First-principles data

Within PBE0@PBE, α-lead monoxide (biaxially strained by +2.25% in the (001) plane, cell otherwise fixed) is found to have a calculated bandgap of 3.03 eV. Experimentally, unstrained PbO (tetragonal alpha-PbO (litharge), P4/nmm) has a band gap of 1.8 eV (single crystal, reflectivity).
Within GW (G0W0@PBE), hexagonal MoSSe [P6_3mc] (uniaxially strained by +1.6% along [1-100]) (remark: doubtful) is found to have a calculated minimum direct band gap of 2.109 eV.
Within DFT (PBEsol), fluorite zirconium oxide is found to have a calculated minimum direct band gap of 3.752 eV. In the lab, ZrO2 (monoclinic, P21/c) shows a smallest direct gap of 5.3 eV (electron energy loss spectroscopy).
FeCoPtNi [Pmmm] (-0.75% biaxial strain in the (001) plane) was studied in DFT (PBE), where its net magnetization equals 1.42 μB per atom. In experiments on unstrained Fe0.25Co0.25Ni0.25Pt0.25 (alloy, Fm-3m), the saturation moment per atom is 1.464 μB (magnetization isotherm at 50 K).
Pd5InSn [R3m] was studied in DFT (PBE), where its ρ equals 10.12 g cm⁻³, its mean nearest-neighbor separation equals 2.682 Å, its cell parameter a equals 4.503 Å, its length of lattice vector c equals 21.45 Å and its mean distance between the indium site and the 13 closest atoms equals 2.981 Å.
orthorhombic MoW6 [Fmmm] was studied in PET-OMat-S (machine-learned potential), where its wavenumber of the lowest-lying optical phonon at the Brillouin zone centre (negative if imaginary) equals 56.33 cm-1.
Within SevenNet-0 (machine-learned potential), ScAlO3 [R3m] is found to have a second-order elastic constant C44 of 115.2 GPa, a Voigt-Reuss-Hill Poisson ratio ν_VRH of 0.297, a longitudinal sound speed in the polycrystalline material of 9.056 km/s, a polycrystalline shear wave velocity of 4.864 km/s and a Debye temperature Θ_D from the average sound velocity of 735.1 K. Experimentally, ScAlO3 (Pnma) has a longitudinal speed of sound of 9.25 km/s (polycrystal, bulk density 4.15 g/cm3). Experimentally, ScAlO3 (perovskite, Pnma) has a transverse speed of sound of 5.72 km/s (isotropic aggregate).
Within PET-MAD-S 1.6 (machine-learned potential), monoclinic Li2NaF3 [P2/m] (under biaxial strain of -0.5% in the (010) plane) is found to have a cell volume per atom of 9.5 A^3/atom.
In7PAs6 [R3] was studied in PET-OMat-S (machine-learned potential), where its cell volume per atom equals 29.2 A^3/atom.
trigonal NbWS2Se2 [P3m1] was studied in optB88-vdW, where its wavenumber of the lowest-lying optical phonon at the Brillouin zone centre (negative if imaginary) equals 22.42 cm-1.
3C-elemental silver was studied in r2SCAN meta-GGA, where its near-Fermi-level density of states (DOS, window half-width ≈ 0.2 eV) equals 0.258 states/eV per atom and its ⟨v_F⟩ equals 14.71 10⁵ m/s.
Within DFT (PBE), a nanosheet of W3NbS8 (uniaxially strained by +1.2% along a shortest lattice vector) is found to have an electron work function of 5.76 eV.
Within DFT (PBEsol), quartz-type beryllium difluoride [P3_121] (under +2.25% shear between [11-20] and [0001]) is found to have a mean clamped-ion dielectric constant of 1.784 and a static refractive index n(0) averaged over directions of 1.335. Measurements on unstrained BeF2 (amorphous) find a refractive index of 1.275 (visible light, printed wavelength doubtful).
Within r2SCAN meta-GGA, TaSi2C3 [P3m1] (+1% biaxial strain in the (0001) plane) is found to have a near-Fermi-level density of states (DOS, window half-width ≈ 0.2 eV) of 0.325 states/eV per atom.
Within r2SCAN meta-GGA, monoclinic Ge2Sb2SeSTe3 [Cm] (remark: doubtful: the gap is so narrow that the bands may be crossed or inverted) is found to have a calculated bandgap of 0.13 eV.
Within DFT (PBEsol), cubic CuLiS [F-43m] (P = 8 GPa) is found to have a calculated minimum direct band gap of 1.305 eV.
tetragonal TaLi2PO6 [P4/m] was studied in DFT (PBE), where its ρ equals 5.503 g cm⁻³, its mean nearest-neighbor separation equals 1.887 Å, its cell parameter a equals 5.023 Å, its length of lattice vector c equals 3.848 Å and its mean distance between the phosphorus site and the 6 closest atoms equals 1.758 Å.
Within DFT-LDA, tetragonal Pb3NiP4 [I-42m] is found to have a cell volume per atom of 24.6 A^3/atom.
Within PET-OMat-S (machine-learned potential), hexagonal WZrHfC [P-6m2] (uniaxially strained by -1% along [0001]) is found to have a cell volume per atom of 16.4 A^3/atom.
Fe2PSe5 [Imma] was studied in DFT (PBEsol) (remark: doubtful), where its largest atomic spin magnetic moment equals 2.136 μB.
HfNiSi [F-43m] was studied in DFT (PBE) (remark: without LO-TO splitting), where its maximum zone-center phonon frequency (no LO-TO splitting) equals 297 cm-1.
Within DFT (PBE), ScInGaAlS6 [R3] (-1% biaxial strain in the (11-20) plane) is found to have a calculated bandgap of 1.57 eV.
Within PW91, NaTl2Bi [Fm-3m] (remark: doubtful: differences from other cells or methods may come from unequal k-meshes, smearings or other settings) is found to have a wavenumber of the lowest-lying optical phonon at the Brillouin zone centre (negative if imaginary) of 59.32 cm-1.
LiAg2 [P-3m1] was studied in PBE+D3(BJ), where its formation energy from the elements equals -0.13 eV atom⁻¹.